crystal; space group; case; method; remark; result; observed
Cd3Br4Cl2; P-1, No. 2; -2.4% equibiaxial strain in (100); r2SCAN+D3(BJ); doubtful; reciprocal of the direction-averaged inverse hole effective mass 1.194 mₑ; -
AgCu2Al3O6; C2/m, No. 12; -; GGA-PBE; -; reciprocal of the direction-averaged inverse hole effective mass 1.432 mₑ; -
In5Al3N8; P3m1; -1.6% biaxial strain in the (0001) plane; GGA-PBE; doubtful: the gap is so narrow that the bands may be inverted; reciprocal of the direction-averaged inverse hole effective mass 0.241 mₑ; -
Cu2O; Pn-3m, No. 224; -1.2% equibiaxial strain in (001); GGA-PBEsol; -; "reciprocal of the direction-averaged inverse hole effective mass 0.365 mₑ; strain-induced change in total energy 0.616 meV atom⁻¹; half-trace of the in-plane stress tensor (compression negative) -0.485 GPa"; unstrained Cu2O (cuprite, Pn-3m): hole mass 0.58 m_e
ordered ScIn0.5Al0.5O3; R3, No. 146; +1% equibiaxial strain in (0001); mBJ; doubtful; reciprocal of the direction-averaged inverse hole effective mass 2.148 mₑ; -
Ge3Si3N8; Imm2; +2.25% shear strain between [001] and [010]; PBE+D3; -; reciprocal of the direction-averaged inverse hole effective mass 0.791 mₑ; -
α-quartz SiO2; P3221, No. 154; P = 5 GPa; GGA-PBE; doubtful; reciprocal of the direction-averaged inverse hole effective mass 3.247 mₑ; -
Zn3STe2; C222, No. 21; +2.4% equibiaxial strain in (001); GGA-PBE; -; "reciprocal of the direction-averaged inverse hole effective mass 0.218 mₑ; strain-induced change in total energy 5.695 meV atom⁻¹; half-trace of the in-plane stress tensor (compression negative) 1.380 GPa"; -